Computed values

Experiment gives unstrained NaO (P-62m) a volume of 12.48 Å³/atom (diffraction). According to r2SCAN+D3(BJ), NaO (space group Immm) (-3.6% biaxial strain in the (010) plane) has an atomic volume of 12.2 Å^3/atom.
At the r2SCAN level, ordered Ga4Sn0.5Ge0.5O8 (space group P-1) (-3% biaxial strain in the (010) plane) shows an atomic volume of 11.0 Å^3/atom.
As measured, SrSi6N8 (Imm2) has a volume of 11.64 Å³/atom (diffraction). According to PET-OMat-S (machine-learned potential), SrSi6N8 (space group Imm2) has an atomic volume of 12.0 Å^3/atom.
At the RPBE level, ZrTiO4 (space group Pmc21) shows an atomic volume of 19.3 Å^3/atom.
According to SevenNet-0 (machine-learned potential), W2Ta (space group I4/mmm) has an atomic volume of 16.8 Å^3/atom.
According to rev-vdW-DF2, ordered W0.5Mo0.5SSe (space group Pm) has an atomic volume of 19.3 Å^3/atom.
At the MACE-MPA-0 (machine-learned potential) level, MnCoNi (space group P3m1) (-1.5% biaxial strain in the (0001) plane) shows an atomic volume of 10.7 Å^3/atom.
At the SCAN level, Hf2TiRuN4 (space group Pmmm) shows an atomic volume of 10.6 Å^3/atom.
According to GFN1-xTB (tight binding), Ga6P5As (space group P3m1) has an atomic volume of 22.7 Å^3/atom.
According to PET-OMAD-S (machine-learned potential), ordered CdS0.25Se0.5Te0.25 (space group Pmm2) has an atomic volume of 28.7 Å^3/atom.
Experimentally, AlRu (Pm-3m) has a volume of 13.39 Å³/atom (diffraction). At the SCAN level, B2 AlRu (space group Pm-3m) shows an atomic volume of 13.1 Å^3/atom.
According to PBE, CoMoSi4 (space group Cmme) has an atomic volume of 12.9 Å^3/atom.